Q: What does PBEsol give for L10 TiGa (+1.2% biaxial strain in the (001) plane) (remark: without LO-TO splitting)?
A: The highest zone-center phonon is 270 cm⁻¹.

Task: estimate the rev-vdW-DF2 result for WSnMo2Te8 (P3m1).
Answer: density 7.909 g/cm³, mean distance to the nearest neighbour 2.837 Å, lattice constant a 3.554 Å and lattice constant c 29.09 Å

Task: estimate the r2SCAN result for TiPtSiGe (Pmc21) (+4.5% biaxial strain in the (001) plane, other dimensions held).
Answer: mean distance to the nearest neighbour 2.539 Å and shortest distance from Pt to its first shell of neighbours 2.443 Å

Task: estimate the PBE result for Sr2RuSnO6 (P4/mmm, #123) (at 2 GPa) (remark: not the ground state; doubtful).
Answer: magnetic moment 0.2 μB per atom

Q: What does r2SCAN give for Zn3InPAs2 (P-6m2)?
A: The volume is 21 Å³ per atom.

Q: What does r2SCAN give for zinc-blende gallium(III) antimonide?
A: The volume is 29 Å³ per atom.

Q: What does PBE+D3(BJ) give for NbW3S4Se4 (P3m1)?
A: The density of states within about 0.4 eV of the Fermi level is 0.207 states/eV per atom.

Task: estimate the vdW-DF result for Si4GeSn3 (P2, #3) (+2% uniaxial strain along [010]).
Answer: density of states within about 0.2 eV of the Fermi level 0.023 states/eV per atom

Task: estimate the HSE06 result for YAlInN3 (P3m1, #156).
Answer: computed band gap 2.7 eV

Q: What does SCAN give for Al3GaO6 (R3, #146) (at 12 GPa)?
A: The computed smallest direct gap is 6.275 eV.
Measurements on Al3GaO6 (alloy, R-3c) find a band gap of 7.88 eV (film, XPS energy-loss onset).

Q: What does PBE give for MgMnSeTe (Pm, #6) (remark: doubtful: it includes the strain energy of another functional's geometry)?
A: The formation energy is -0.6 eV per atom.

Q: What does PET-OMat-S (machine-learned potential) give for RuCoSi2 (P4/mmm, #123)?
A: The bulk modulus is 223 GPa.

Task: estimate the HSE06@PBE result for Pb2BiTaO6 (Amm2, #38) (+1% biaxial strain in the (001) plane, other dimensions held) (remark: doubtful: the step to a band edge, which was taken from another method's bands, may not hold here).
Answer: computed band gap 2.5 eV

Task: estimate the PBEsol+U result for SrMgNi4O8 (I-4m2, #119) (spins alternating (100) planes).
Answer: largest spin moment on one atom 0.897 μB

Task: estimate the PBE+D4 result for MgZnO2 (R3m).
Answer: computed band gap 1.5 eV
Measurements on MgZnO2 (alloy, P63mc) find a band gap of 4.5 eV (film).

Task: estimate the PBE result for CdSnSSe (P4/mmm, #123) (on the lattice of PbSnSSe) (remark: without LO-TO splitting).
Answer: highest zone-center phonon 102 cm⁻¹